{"compound": "monoclinic SrBa3Te2Br4", "space_group": "Pm", "method": "r²SCAN+D3(BJ)", "D_calc [g/cc]": 4.377, "mean nearest-neighbor separation [angstrom]": 3.197, "unit-cell parameter a [angstrom]": 8.447, "b [angstrom]": 4.868, "cell length c [angstrom]": 10.31, "interaxial angle β in the conventional cell [deg]": 106.0}
{"compound": "cubic AgCo3C", "space_group": "Pm-3m", "method": "PBEsol", "D_calc [g/cc]": 9.265, "mean nearest-neighbor separation [angstrom]": 2.036, "unit-cell parameter a [angstrom]": 3.760, "average Ag-site bond length (12 nearest neighbors) [angstrom]": 2.659}
{"compound": "PdNiAs", "space_group": "P-62m", "method": "r2SCAN", "D_calc [g/cc]": 9.644, "mean nearest-neighbor separation [angstrom]": 2.429, "unit-cell parameter a [angstrom]": 6.172, "cell length c [angstrom]": 3.759, "mean nearest-neighbour (NN) distance of palladium for a coordination number of 11 [angstrom]": 2.762, "observed": "PdNiAs (majakite): density = 10.42 g/cm³ (X-ray density)"}
{"compound": "LiIr2Ge2", "space_group": "I4/mmm", "method": "PBEsol", "D_calc [g/cc]": 10.55, "mean nearest-neighbor separation [angstrom]": 2.567, "unit-cell parameter a [angstrom]": 4.088, "cell length c [angstrom]": 10.11, "average Li-site bond length (16 nearest neighbors) [angstrom]": 3.195}
{"compound": "CdSe", "space_group": "Fm-3m", "system": "+2.4% biaxial strain in the (110) plane", "method": "r2SCAN", "D_calc [g/cc]": 6.726, "mean nearest-neighbor separation [angstrom]": 2.850, "shortest Cd nearest-neighbour distance [angstrom]": 2.850, "first-shell Cd bond distance (max.) [angstrom]": 2.911, "strain along the (110) plane normal [%]": -1.921, "observed": "unstrained CdSe (wurtzite, P63mc): density = 5.63 g/cm³"}
{"compound": "In3BP4", "space_group": "Pmm2", "method": "HSE06", "D_calc [g/cc]": 4.628, "mean nearest-neighbor separation [angstrom]": 2.272, "unit-cell parameter a [angstrom]": 3.875, "b [angstrom]": 7.863, "cell length c [angstrom]": 5.642, "average In-site bond length (4 nearest neighbors) [angstrom]": 2.531}
{"compound": "rhombohedral TaScP2", "space_group": "R-3m", "method": "r2SCAN", "D_calc [g/cc]": 6.992, "mean nearest-neighbor separation [angstrom]": 2.558, "unit-cell parameter a [angstrom]": 3.625, "cell length c [angstrom]": 18.02, "average Ta-site bond length (6 nearest neighbors) [angstrom]": 2.540}
{"compound": "BeBr2", "space_group": "Ibam", "method": "r²SCAN+D3(BJ)", "D_calc [g/cc]": 3.539, "mean nearest-neighbor separation [angstrom]": 2.189, "unit-cell parameter a [angstrom]": 5.512, "b [angstrom]": 10.40, "cell length c [angstrom]": 5.526, "average Br-site bond length (2 nearest neighbors) [angstrom]": 2.189, "observed": "density = 3460 kg/m³ (293 K), a = 5.569, b = 10.405, c = 5.543 Å (diffraction, on the paper's own axes)"}
{"compound": "orthorhombic Ta2LiCsO6", "space_group": "Pmm2", "method": "PBEsol", "D_calc [g/cc]": 7.494, "mean nearest-neighbor separation [angstrom]": 2.026, "unit-cell parameter a [angstrom]": 4.009, "b [angstrom]": 7.983, "average Cs-site bond length (12 nearest neighbors) [angstrom]": 2.919}
{"compound": "Cs5AuCl4", "space_group": "I4/mmm", "method": "r2SCAN", "D_calc [g/cc]": 3.794, "mean nearest-neighbor separation [angstrom]": 3.500, "unit-cell parameter a [angstrom]": 4.989, "cell length c [angstrom]": 35.29, "average Cl-site bond length (6 nearest neighbors) [angstrom]": 3.522}
{"compound": "cubic PbSn3Te4", "space_group": "Pm-3m", "method": "PBEsol", "D_calc [g/cc]": 7.052, "mean nearest-neighbor separation [angstrom]": 3.162, "unit-cell parameter a [angstrom]": 6.323, "mean nearest-neighbour (NN) distance of lead for a coordination number of 6 [angstrom]": 3.162, "mean nearest-neighbour (NN) distance of tin for a coordination number of 6 [angstrom]": 3.162}
{"compound": "cubic Al3W", "space_group": "Pm-3m", "method": "r2SCAN", "D_calc [g/cc]": 7.344, "mean nearest-neighbor separation [angstrom]": 2.766, "unit-cell parameter a [angstrom]": 3.912, "average W-site bond length (12 nearest neighbors) [angstrom]": 2.766}